First-principles data

With PBEsol, we obtain for MgCdSn2O6 (R3) (+2% biaxial strain in the (0001) plane) an elastic strain energy of 9.412 meV atom⁻¹ and an average in-plane normal stress (+ tensile, − compressive) of 6.348 GPa.
Calculations on MgTiS3 (P1) with LDA (remark: doubtful: it includes the strain energy of another functional's geometry) yield an E_form of -1.38 eV atom⁻¹.
Calculations on Mg6GaSb (Pmm2) with PBE+D3(BJ) (remark: doubtful: it includes the strain energy of another functional's geometry) yield an E_form of -0.04 eV atom⁻¹.
Calculations on ZrTa7C8 (I4/mmm) (+1.2% isotropic strain within the (001) plane) with PBEsol yield an average volume per atom of 11.4 Å³ per atom.
With PBEsol, we obtain for Ge8S3Se2Te3 (C2/m) (at 3 gigapascals) an average volume per atom of 21.2 Å³ per atom.
With PBE, we obtain for ScGaN2 (R-3m) (at the lattice parameters of ScInN2) a minimum optical phonon frequency ω_min at the Γ point (imaginary modes negative) of -241.1 cm⁻¹.
With PBE, we obtain for BAlAs2 (P3m1) an average volume per atom of 18.7 Å³ per atom.
With LDA, we obtain for a two-dimensional structure of ZrSSe a VBM depth below vacuum of 5.90 eV.
As measured, MgTiO3 (R-3) has a formation enthalpy of -1570 kJ/mol (298 K, Kubaschewski's thermochemical tables). With MACE-MPA-0+D3(BJ) (machine-learned potential), we obtain for magnesium titanate (C2/m) an E_form of -3.12 eV atom⁻¹.
Calculations on Sn3GeO8 (Immm) (+1% isotropic strain within the (100) plane) with SevenNet-l3i5+D3(BJ) (machine-learned potential) yield an average volume per atom of 11.9 Å³ per atom.
Calculations on CuNiAl3 (P3m1) with PBE yield an E_form of -0.43 eV atom⁻¹.
With LDA (VWN), we obtain for Cu6GaPb (Pmm2) a theoretical bandgap of 0.00 eV.
Calculations on CsLiTa2O6 (Pmm2) with PBEsol yield an average volume per atom of 17.8 Å³ per atom.
Calculations on CsS2O6 (R-3m) with MACE-MPA-0 (machine-learned potential) yield an average volume per atom of 11.6 Å³ per atom.
With PBEsol, we obtain for aluminum niobate (Pnc2) (-2.25% isotropic strain within the (100) plane) a longest Al–neighbour distance in the first coordination sphere of 1.969 angstrom and a strain along the (100) plane normal of 1.516 %.
As measured, Se (P3121) has a smallest direct gap of 1.95 eV (at an unstated temperature). With HSE06@PBE, we obtain for Se (P3121) a theoretical minimum direct energy gap of 1.080 eV.
Calculations on ZrTiN2I2 (Pmm2) with LDA yield a theoretical minimum direct energy gap of 0.241 eV.
Calculations on CuInGeS4 (I-4) (-1.2% biaxial strain in the (001) plane) with PBE yield a strain along the (001) plane normal of 1.360 %.
With PBEsol, we obtain for a sheet of WPtS2Se2 a N(E) within ~0.2 eV of EF of 0.493 states/eV per atom.
In experiments on InGaS3 (P61), the band gap is 2.73 eV (imaging spectroscopic ellipsometry). Calculations on InGaS3 (Cm) with PBE yield a theoretical bandgap of 1.04 eV.
With LDA, we obtain for α-BaSnP2O8 (uniaxial strain ε = +1.6% along [001]) (remark: doubtful) a harmonic mean of the directional hole effective masses of 2.286 m₀.
Calculations on AlB5P6 (Amm2) with r²SCAN+rVV10 yield a N(E) within ~0.4 eV of EF of 0.051 states/eV per atom.
Experimentally, BaS (Fm-3m) has a highest zone-centre phonon of 150 cm⁻¹ (infrared reflection TO mode). With r2SCAN, we obtain for BaS (P63/mmc) (remark: without LO-TO splitting) a maximum zone-center phonon frequency (no LO-TO splitting) of 234 cm⁻¹.
Calculations on In6Al2N7P (Cm) with PBE yield an E_form of -0.10 eV atom⁻¹.